First-principles data

## Pd2Ga2Al (P-3m1), (11-20) surface, 8.4 Å film
HSE06 results
calculated band gap: 0.00 eV

## In₄Sn₄BiSb₃ (P3m1, No. 156)
HSE06 results
calculated band gap: 0.00 eV

## Na₂CN₂ (disodium cyanamide) (C2/m, No. 12), (010) facet, film 4.9 angstroms in thickness
r2SCAN+rVV10 results
calculated band gap: 3.14 eV

## CaRh₂Ge₂(100) slab (P4/nmm, No. 129), film 6.3 angstroms in thickness
HSE06 results
calculated band gap: 0.00 eV

## Cr₃FeCo₄ (Fmm2, No. 42)
r2SCAN results
calculated band gap: 0.00 eV

## Al₂AsBi(110) slab (I4̄2d, No. 122), film 10.6 angstroms in thickness
HSE06 results
calculated band gap: 0.98 eV

## MgAg₈Sn₂(100) slab (C2/m, No. 12), film 14.6 angstroms in thickness
HSEsol results
calculated band gap: 0.00 eV

## Ta5Mo4Co, (110) film, about 9 Å thick, with Ru for the outermost Co
r2SCAN results
calculated band gap: 0.00 eV

## ordered ZnSe₀.₂Te₀.₈(100) slab (I4̄m2, No. 119), film 8.5 angstroms in thickness
HSE06 results
calculated band gap: 2.49 eV

## CmPd₃, (111) film, t ≈ 7 Å, Pb replacing the outermost Cm atoms
HISS results
calculated band gap: 0.00 eV

## K2AgAuTe2 (P-6m2), (11-20) surface, 9.4 Å film
WC results
calculated band gap: 1.87 eV

## BaBi₂O₆(101̄1) slab (P3̄1m, No. 162), film 14.8 angstroms in thickness
LDA results
calculated band gap: 0.79 eV
experiment: bulk BaBi2O6 (P-31m): optical gap = 1.93 eV (diffuse reflectance)

## Ba₃Al₄ (Immm, No. 71)
TASK results
calculated band gap: 0.00 eV

## Cu₂HgGeS₃Te(010) slab (Cm, No. 8), film 4.0 angstroms in thickness
HSE06 results
calculated band gap: 2.23 eV

## Hf₂AgPdCu₂ (I4/mmm, No. 139)
HSE06 results
calculated band gap: 0.00 eV

## Y₃AuZn₂AlGa₂ (Amm2, No. 38)
LDA results
calculated band gap: 0.00 eV

## RhPdAs, (10-10) film, about 11 Å thick (on the ordered crystal's own axes), with Cu for the outermost Pd
HISS results
calculated band gap: 0.00 eV

## scheelite scandium vanadate(101) slab, film 8.8 angstroms in thickness
HISS results
calculated band gap: 5.12 eV
experiment: bulk ScVO4 (I41/amd): optical gap = 3.49 eV (77 K, lowest band of the luminescence excitation spectrum)

## Y4AlS6 (C2)
PBEsol results
calculated band gap: 0.00 eV

## Ti4In (Immm)
r2SCAN+SOC results
calculated band gap: 0.00 eV

## CsYSnCl₆(112̄0) slab (P312, No. 149), film 10.8 angstroms in thickness
HSE06 results
calculated band gap: 4.70 eV

## thortveitite (scandium disilicate)
GW (G0W0@PBE) results
calculated band gap: 7.32 eV

## La3IrPd2Sn3 (P-62m), (10-10) surface, 19.6 Å film
HSE06 results
calculated band gap: 0.00 eV

## ZnIn₂SnSb₄(100) slab (I4̄2m, No. 121), film 6.4 angstroms in thickness
r2SCAN results
calculated band gap: 0.28 eV